First-principles data

Compound, Space group, Case, lab value, Functional, Remark, Result
Sr2Ir3Au, "R-3m, no. 166", -, -, DFT-PBEsol, -, stiffness matrix element C33 222.6 GPa; stiffness matrix element C44 61.35 GPa; Drude plasma energy ħω_p averaged over directions 3.415 eV; in-plane Drude plasma frequency 3.717 eV; Drude ħω_p (c-axis component) 2.712 eV; mean ρ0 × λ over crystal directions 13.90 10⁻¹⁶ Ω m²
KIn4I5, "I4/m, no. 87", -, -, SG4, -, electron effective mass 0.35 m_e
hexagonal YSi2, -, -, -, PET-MAD-S 1.6 (machine-learned potential), -, lowest optical phonon frequency at Γ (imaginary shown as negative) 167.7 cm^-1
KCaSb, "P6_3/mmc, no. 194", -, -, DFT-PBEsol, -, stiffness matrix element C13 17.76 GPa; stiffness matrix element C33 38.20 GPa; stiffness matrix element C44 24.94 GPa; Poisson's ratio from the Hill-averaged bulk and shear moduli 0.220; polycrystalline P-wave velocity 3.975 km/s; polycrystalline shear wave velocity 2.382 km/s
Mo2RhIr, "Pmmm, no. 47", -, -, DFT (LDA), -, E_form -0.27 eV atom⁻¹
rutile GeO2, "P4_2/mnm, no. 136", +2.4% strain applied along the [110] axis, "unstrained GeO2 (rutile, P42/mnm): band gap = 4.68 eV (10 K, optical absorption)", hybrid DFT (HSE06), -, calculated band gap 3.55 eV
Ca3Te2Se, Immm, -, -, DFT (r2SCAN), -, atomic volume 30.3 A^3/atom
LaRh2B2O, "I4/mmm, no. 139", -, -, r2SCAN+SOC, -, atomic volume 12.7 A^3/atom
AlSb, "P4_2/mnm, no. 136", "-1.5% [110] uniaxial strain, lateral dimensions fixed", "unstrained AlSb (cubic, F-43m): band gap = 1.62 eV (298 K)", DFT (LDA), -, calculated band gap 0.68 eV
SrHN, "I4mm, no. 107", -, -, DFT (LDA), -, atomic volume 13.5 A^3/atom
CaMg2Hg2, I4/mmm, on the lattice of CaMg2Au2, -, DFT (LDA), -, lowest optical phonon frequency at Γ (imaginary shown as negative) 70.15 cm^-1
In2Si2S3O3, P1, +2% uniaxial strain along [001], -, DFT (LDA), -, calculated band gap 1.57 eV
Tl3InP2Bi2, "C2, no. 5", -, -, DFT (r2SCAN), -, E_form 0.09 eV atom⁻¹
CrFe4Cu, "F-43m, no. 216", -, -, DFT (r2SCAN), -, lowest optical phonon frequency at Γ (imaginary shown as negative) 27.54 cm^-1
CsLaS2, "P6_3/mmc, no. 194", -, -, SevenNet-l3i5 (machine-learned potential), -, lowest optical phonon frequency at Γ (imaginary shown as negative) 31.38 cm^-1
ScZnAg2, P4mm, -, -, DFT-PBEsol, without LO-TO splitting, highest Γ-point phonon frequency 203 cm^-1
Sr3Al2O6, I4/mmm, -, Sr3Al2O6 (Pa-3): formation enthalpy = -3544.7 kJ/mol (298 K), hybrid DFT (HSE06), doubtful: it includes the strain energy of another functional's geometry, E_form -2.98 eV atom⁻¹
CoPdNi4, "F-43m, no. 216", -, -, DFT-PBEsol, -, bulk modulus 211 GPa
ordered Mg0.25Zn0.75O, "I-42m, no. 121", +0.5% strain applied along the [100] axis, "Mg0.25Zn0.75O (alloy, P63mc): band gap = 3.83 eV (film, optical absorption)", GW (G₀W₀@HSE06), -, calculated band gap 3.80 eV
Sr2PtSe, R-3m, on the lattice of Ba2PtSe, -, DFT (r2SCAN), -, mean NN distance 3.257 angstrom; ⟨d⟩ from the Sr site to its 6 NNs 3.262 angstrom
YPdP, "F-43m, no. 216", -, -, EV93, doubtful, electron effective mass 0.51 m_e
PbO2, C2/m, +3% uniaxial strain along [010], -, DFT (r2SCAN), -, "D(E) averaged from about 0.2 eV below to about 0.2 eV above EF 0.177 states/eV per atom; E(ε) − E(0) 5.909 meV atom⁻¹; σ (uniaxial, tension positive) 4.133 GPa"
TiO2, C2/m, -, "TiO2 (rutile, P42/mnm): highest zone-centre phonon = 826 cm⁻¹ (single crystal, B2g mode)", DFT (r2SCAN), without LO-TO splitting, highest Γ-point phonon frequency 805 cm^-1
LaMo2Si2C, "P4/mmm, no. 123", +0.8% strain applied along the [110] axis, -, PET-OMAD-S (machine-learned potential), -, atomic volume 16.0 A^3/atom